Within r²SCAN, tantalum nitride (Ta4N5) (I4/m, No. 87) is found to have a magnetization M of 0.0 μB/atom. Within an optimally tuned hybrid (PBE-based, with a spin-orbit correction), copper indium telluride (CuInTe2) (I-42d, No. 122) is found to have a theoretical energy difference ΔEg between the smallest direct and fundamental band gaps using the optimally tuned (OT) hybrid of 0.00 eV. LiZr2RhIrCuSn2 (R3m) was studied in r²SCAN+rVV10, where its lattice thermal conductivity along the most conductive direction at 300 K (BTE, r2SCAN) equals 1.15 W/m-K. Tl2ReTcS4 (P1) was studied in a learned potential, on a structure that the potential relaxed and DFT didn't, where its equilibrium volume V0 from ML force field relaxation only (no DFT relaxation) equals 22.80 A^3/atom, its ΔEf with both energy and relaxation from an ML potential instead of DFT equals -0.516 eV/atom and its ΔE_MLIP vs. competing phases (MLIP-relaxed, not DFT-relaxed) equals 14 meV/atom. A (111) slab of thallium tin chloride (Tl2SnCl6) (Fm-3m, No. 225) was studied in r²SCAN, where its surface energy σ equals 0.1 J/m2. Y5N3F4 (C2/m, No. 12) was studied in r²SCAN+D4, where its heat of formation equals -2.9 eV/atom. protactinium cobalt germanide (PaCoGe) (F-43m, No. 216) (temperature: 300, mass of: Ge, mass: 118.7) was studied in Boltzmann equation in r²SCAN, with Ge's mass set to 118.7, where its directionally averaged κL at 300 K from the r2SCAN phonon BTE with one element's mass altered equals 2.53 W/m-K, its lattice thermal conductivity along the most conductive direction at 300 K (BTE, r2SCAN, atomic mass of one element changed) equals 2.53 W/m-K, its r2SCAN BTE phonon thermal conductivity κph in the direction of poorest heat conduction at 300 K, with one element assigned a different mass equals 2.53 W/m-K, its ratio of κph along the most conductive direction to that along the least conductive at 300 K with one element assigned a different mass (Boltzmann transport, r²SCAN meta-GGA) equals 1.00, its r2SCAN BTE isotope-pure κph at T = 300 K, averaged over directions, with one element assigned a different mass equals 2.58 W/m-K and its mean fractional linewidth ⟨Γ/ω⟩ at T = 300 K from the phonon BTE (r2SCAN, one element assigned a different mass) equals 4.10 %. barium ruthenium oxide (BaRu2O6) (P-31m, No. 162) was studied in r²SCAN (remark: without LO-TO splitting), where its ω_max(Γ) equals 650 cm⁻¹. Within r²SCAN's bands fitted to HSE06's (with spin-orbit coupling), CsCdIBr2 (P4/mmm, No. 123) (temperature: 600, bands: hse06, doping: 21) is found to have a band gap Eg used in the calculation (HSE06 including spin–orbit interaction, overlap counted as negative) of 1.08 eV. Within r²SCAN+rVV10, lead tin sulfide (PbSn2S5) (Pnma, No. 62) (remark: or more) is found to have an effective electron mass mn* in the direction of largest mass of 50 m_e. Within r²SCAN+rVV10, the PbAs2Po4 (001) surface (C2/m, No. 12) is found to have a valence band maximum below the vacuum level of 4.7 eV. A (001) slab of indium aluminum bismuth antimonide (InAl2BiSb2) (Imm2, No. 44) was studied in r²SCAN+rVV10 (remark: may be polar), where its surface energy σ equals 0.8 J/m2. yttrium indium oxide (Y3InO) (Pm-3m, No. 221) (spin-orbit: if heavy) was studied in isotropic Eliashberg theory in r²SCAN, where its r2SCAN superconducting transition temperature from isotropic Eliashberg theory including any spin-orbit correction equals 0.4 K. calcium titanium niobium oxide (Ca2TiNbO6) (P21/c, No. 14) was studied in r²SCAN+rVV10, where its atomic volume equals 12 A^3/atom. Within HSE, sodium copper oxide (NaCu3O2) (Ibam, No. 72) is found to have a theoretical direct band gap of 2.31 eV. Within r²SCAN+U, TaVO4 (P-421m) is found to have an atomic volume of 11 A^3/atom. Within GGA-PBEsol, magnesium titanium tungsten nitride (MgTi2WN4) (P63/mmc, No. 194) (wavelength: 633, thickness: 10) is found to have a b* of -4, a chroma in the L*a*b* color space of 9, a flat-surface solar absorptance of 53 %, a visible light transmission (VLT) at 10 nm film thickness of 53 %, a hyperbolic bandwidth of 0.00 eV and a reflectance difference between polarizations at 633 nm of 15 points. The (11-23) surface of Ca2Ti3O8 (R-3m) was studied in r²SCAN, where its surface energy σ equals 1.1 J/m2. Experimentally, FeO (Fm-3m) has a formation enthalpy of -272 kJ/mol (powder, tabulated thermochemical value). Within r²SCAN+U, iron oxide (FeO) (C2/c, No. 15) is found to have a heat of formation of -1.4 eV/atom. Within r²SCAN, bismuth aluminum oxide (Bi2Al4O9) (Pbam, No. 55) is found to have a heat of formation of -2.7 eV/atom. Within r²SCAN, MgPb2 (P-3m1) is found to have an atomic volume of 28 A^3/atom. Within HSE, hexagonal perovskite Ba5Nb4O15 is found to have a heat of formation of -3.0 eV/atom. When Y2Cu2O5 (Pna21) is measured, the formation enthalpy is -2210 kJ/mol, or -2.545 eV/atom (powder, 298.15 K). yttrium copper oxide (Y2Cu2O5) (P-62m, No. 189) was studied in r²SCAN+U, where its heat of formation equals -2.5 eV/atom. Within r²SCAN+rVV10, a (101) slab of KBaBi intermetallic (Pnma, No. 62) is found to have a surface energy σ of 0.5 J/m2.